Calculated properties

Task: estimate the PBEsol result for AgCoSi2 in Pmn21, no. 31.
Answer: V/N 13.7 Å^3/atom

Q: What does r²SCAN+rVV10 give for NaO (sodium peroxide) in Pm-3m, no. 221?
A: The average DOS within approximately ±0.4 eV of the Fermi level is 1.095 states/eV per atom.

Q: What does MACE-MPA-0 (machine-learned potential) give for PbCo3Ti3Si2 in P-62m, no. 189?
A: The V/N is 14.8 Å^3/atom.

Task: estimate the MACE-MPA-0 (machine-learned potential) result for Sn2BiNaO6 in R3, no. 146 (pressurized to 4 GPa).
Answer: V/N 13.0 Å^3/atom

Task: estimate the LDA result for GaAlSc2Mg2O8 in Pm, no. 6 (+1.6% [100] uniaxial strain) (remark: doubtful: the differences between the cells may be largely numerical noise or rounding).
Answer: average electron effective mass 0.46 m_e

Task: estimate the PBE result for NbScH2 in Pmmm, no. 47.
Answer: a-axis length 3.069 Å, unit cell dimension b 3.089 Å, cell parameter along the c axis 4.916 Å, ρ 4.984 g/cm³ and mean nearest-neighbor separation 1.949 Å

Task: estimate the PBE result for HgSnAsBi in R3m, no. 160 (pressurized to 2 GPa).
Answer: a-axis length 4.501 Å, cell parameter along the c axis 22.98 Å, ρ 7.455 g/cm³, mean nearest-neighbor separation 2.722 Å, shortest Sn nearest-neighbour distance 2.764 Å and longest Sn–neighbour distance in the first coordination sphere 2.912 Å

Task: estimate the RPBE result for Co2SrGe2 in I4/mmm, no. 139.
Answer: average DOS within approximately ±0.2 eV of the Fermi level 0.495 states/eV per atom

Q: What does HSE06@PBE give for YGa2AlN4 in Pm (-1.6% uniaxial strain along [100])?
A: The calculated smallest direct gap is 2.919 eV.

Task: estimate the PBEsol result for rutile hafnium oxide.
Answer: ρ 9.397 g/cm³, mean nearest-neighbor separation 2.079 Å, a-axis length 4.818 Å, cell parameter along the c axis 3.204 Å and average nearest-neighbor distance at the 6-coordinate Hf site 2.080 Å
In the lab, HfO2 (phase not stated) shows a density of 10.108 g/cm³ (X-ray diffraction).

Task: estimate the AM05 result for LaVO3 in R-3c.
Answer: V/N 11.7 Å^3/atom
As measured, LaVO3 (Pnma) has a volume of 12.11 Å³/atom (diffraction).

Q: What does PBE+U give for RbCdFeF6 in Imma?
A: The net magnetic moment μ is 0.00 μ_B/atom.